DFT results

crystal	symmetry	system	theory	remark	formation energy [eV per atom]	experiment
hexagonal ordered Ta$_{0.5}$Nb$_{0.5}$C	P-6m2, No. 187	-	WC	doubtful: it includes the strain energy of another functional's geometry	-0.59	-
tetragonal C$_4$Fe$_4$Tm	P4$_2$/nmc, No. 137	-	PBE	-	0.11	-
monoclinic Ag$_5$NiSn$_2$	Pm, No. 6	-	r2SCAN	-	0.07	-
EuMgSi	Pnma	-	PBE+U	-	-0.42	-
rhombohedral CuTi	R-3m, No. 166	-	revPBE	doubtful: it includes the strain energy of another functional's geometry	0.14	CuTi (P4/nmm): formation enthalpy = -22.25 kJ/mol (calorimetry)
rhombohedral Li$_2$NbO$_6$Ta	R-3, No. 148	-	PBE	-	-2.62	-
ordered InSe$_{0.5}$S$_{0.5}$	-	free-standing 2D crystal	PBEsol	-	-0.51	-
trigonal CuFMgN	P3m1, No. 156	-	SevenNet-0 (machine-learned potential)	-	-0.78	-